{"compound": "tetragonal potassium sodium silver oxide KNa2AgO2", "space_group": "I4mm", "method": "GGA-PBE", "atomic volume [A^3/atom]": 19.2}
{"compound": "hexagonal hafnium mononitride (HfN)", "space_group": "P63/mmc", "system": "+0.5% biaxial strain parallel to (0001)", "method": "PET-OMat-S (machine-learned potential)", "atomic volume [A^3/atom]": 11.8, "experiment": "unstrained HfN (Fm-3m): volume = 11.53 Å³/atom (diffraction)"}
{"compound": "monoclinic ordered Mg0.75Cd0.125Zn0.125O", "space_group": "C2/m", "system": "uniaxial strain ∥ [100]: +0.75%", "method": "MACE-MPA-0 (machine-learned potential)", "atomic volume [A^3/atom]": 10.3}
{"compound": "hexagonal Co6PtNi intermetallic", "space_group": "P-6m2", "method": "PET-OMat-S (machine-learned potential)", "atomic volume [A^3/atom]": 11.5}
{"compound": "GeBi2S2Te2", "space_group": "I-4m2", "method": "LDA", "atomic volume [A^3/atom]": 28.6}
{"compound": "orthorhombic lead hafnium niobium oxide Pb3HfNb2O9", "space_group": "Cmmm", "system": "-0.5% biaxial strain parallel to (001)", "method": "GGA-PBEsol", "atomic volume [A^3/atom]": 13.3}
{"compound": "NaMgP", "space_group": "P63mc", "method": "GGA-PBEsol", "atomic volume [A^3/atom]": 24.6}
{"compound": "w-BN", "space_group": "P63mc", "system": "at 2 GPa", "method": "PET-MAD-S 1.6 (machine-learned potential)", "atomic volume [A^3/atom]": 5.9, "experiment": "BN (F-43m) at ambient pressure: volume = 5.91 Å³/atom (diffraction)"}
{"compound": "trigonal WTaSSe3", "space_group": "P3m1", "method": "PBE+D3(BJ)", "atomic volume [A^3/atom]": 19.9}
{"compound": "hexagonal cadmium indium hafnium oxide CdIn2HfO6", "space_group": "P-6m2", "method": "MACE-MPA-0 (machine-learned potential)", "atomic volume [A^3/atom]": 14.5}
{"compound": "cubic BaTiO3", "space_group": "Pm-3m", "method": "GGA-PBEsol", "atomic volume [A^3/atom]": 12.6, "experiment": "volume = 12.87 Å³/atom (diffraction)"}
{"compound": "tetragonal zirconium chromium nitride ZrCrN2", "space_group": "P4/mmm", "system": "+0.75% biaxial strain parallel to (001)", "method": "GGA-PBE", "atomic volume [A^3/atom]": 11.0}
{"compound": "YBiSbO4Br", "space_group": "I4/mmm", "system": "+0.75% biaxial strain in the (001) plane", "method": "PET-OMat-S (machine-learned potential)", "atomic volume [A^3/atom]": 17.4}
{"compound": "rutile ruthenium oxide", "method": "GGA-PBE", "atomic volume [A^3/atom]": 10.7, "experiment": "volume = 10.46 Å³/atom (diffraction)"}
{"compound": "cubic titania (TiO2)", "space_group": "Fd-3m", "method": "Buckingham (force field)", "atomic volume [A^3/atom]": 25.5, "experiment": "TiO2 (P42/mnm): volume = 10.38 Å³/atom (diffraction)"}
{"compound": "rhombohedral ordered Sc0.4In0.2Al0.4N", "space_group": "R-3m", "method": "MACE-MPA-0 (machine-learned potential)", "atomic volume [A^3/atom]": 10.6}
{"compound": "tetragonal titanium aluminide (TiAl)", "space_group": "P4/nmm", "method": "PET-MAD-S 1.6 (machine-learned potential)", "remark": "doubtful: it relaxed to a cell whose proportions differ from the given one's by over 8%", "atomic volume [A^3/atom]": 16.5}
{"compound": "triclinic ZnHg3CdMgTe6", "space_group": "P1", "method": "LDA", "atomic volume [A^3/atom]": 32.1}
{"compound": "CuAu-ordered Al0.5In0.5As", "system": "-1.2% biaxial strain parallel to (001)", "method": "MACE-MPA-0 (machine-learned potential)", "atomic volume [A^3/atom]": 26.1}
{"compound": "ZnCdGeSiO6", "space_group": "R3", "method": "GGA-PBEsol", "atomic volume [A^3/atom]": 10.2}
{"compound": "rhombohedral ordered LiCl0.8Br0.2", "space_group": "R-3m", "method": "GGA-PBE", "atomic volume [A^3/atom]": 18.0}
{"compound": "hexagonal manganese iron germanide Mn3Fe3Ge2", "space_group": "P-6m2", "system": "uniaxial strain ∥ [0001]: -3%", "method": "CHGNet 0.3.0 (machine-learned potential)", "atomic volume [A^3/atom]": 12.0}
{"compound": "trigonal ordered Mg0.25Cd0.75O", "space_group": "P3m1", "method": "LDA", "atomic volume [A^3/atom]": 14.7}
{"compound": "TaNbTe4", "space_group": "P-6m2", "system": "at 4 GPa", "method": "rev-vdW-DF2", "atomic volume [A^3/atom]": 24.8}